Simulation summary

Ba₅Se₃Cl₄ (#166)
functional: r2SCAN+rVV10
energy of formation: -2.68 eV/atom

ScIn₃Cl₆ (#14)
functional: r2SCAN+rVV10
energy of formation: -1.61 eV/atom

RhIrSn (#62)
functional: r2SCAN
energy of formation: -0.16 eV/atom

ScZr₂O₅Br (#14)
functional: r2SCAN+D4
energy of formation: -3.53 eV/atom

PbNb₆Se₈ (#147)
functional: r2SCAN+rVV10
energy of formation: -0.96 eV/atom

KSnAs (#186)
functional: r2SCAN+rVV10
energy of formation: -0.48 eV/atom

K2BC3N3 (Fdd2)
functional: r2SCAN+rVV10
energy of formation: -0.30 eV/atom

δ-AlO(OH) (#31)
functional: HSE06
energy of formation: -2.36 eV/atom
observed: AlO(OH) (boehmite, Cmcm): formation enthalpy -987.4 kJ/mol (298 K)

ScNiGe (#62)
functional: r2SCAN+rVV10
energy of formation: -0.87 eV/atom

Ni₅GaAs (#123)
functional: r2SCAN
energy of formation: -0.28 eV/atom

wurtzite BeS (P63mc)
functional: r2SCAN
energy of formation: -1.21 eV/atom
observed: BeS (F-43m): formation enthalpy -233 kJ/mol (298 K, thermochemical tables)

CaMoB₄ (#191)
functional: PBEsol
energy of formation: -0.41 eV/atom

Th₂SiAs (#123)
functional: r2SCAN
energy of formation: -1.19 eV/atom

YAl2Ge2 (P-3m1)
functional: PBE
energy of formation: -0.42 eV/atom

BiThO₃(IO₃) (#29)
functional: r2SCAN+D4
energy of formation: -1.97 eV/atom

Nb₃Co₃Ni₁₇P₆ (#160)
functional: r2SCAN
energy of formation: -0.44 eV/atom